First-principles data

AlNiCu4 [P4/mmm] by r²SCAN → mean density of states in a window of roughly ±0.2 eV centred on EF 0.411 states/eV per atom, intraband plasma frequency ωp (isotropic average) 6.224 eV, in-plane Drude plasma frequency 6.008 eV, Drude plasma energy ħω_p along the c axis 6.635 eV, ρ0λ averaged over transport directions 8.663 10⁻¹⁶ Ω m², ρλ figure of merit for basal-plane transport 8.894 10⁻¹⁶ Ω m²
rhombohedral alite (Ca3SiO5), +1% uniaxial deformation along [0001] by GGA-PBEsol (remark: without LO-TO splitting) → highest Γ-point phonon frequency 937 cm-1
MgZn3Te4 [Pmm2] by r²SCAN → volume per atom 29.8 A^3/atom
AgInSTe [Cc] by HSE → enthalpy of formation -0.47 eV/atom
LuSbO4 [I41/a] by r²SCAN+D3(BJ)-ATM (remark: without LO-TO splitting) → highest Γ-point phonon frequency 746 cm-1
Cd2Hg3S2Te3 [R3m] by PET-OMAD-S+D3(BJ) (machine-learned potential) → volume per atom 29.4 A^3/atom
W3Mo [Immm], under biaxial strain of +2% in the (010) plane by HSEsol → volume per atom 15.8 A^3/atom
GaCuI4 [I-4], under 1 GPa by GGA-PBEsol → volume per atom 32.7 A^3/atom [experiment: GaCuI4 (I-4) at ambient pressure: volume 35.91 Å³/atom (diffraction)]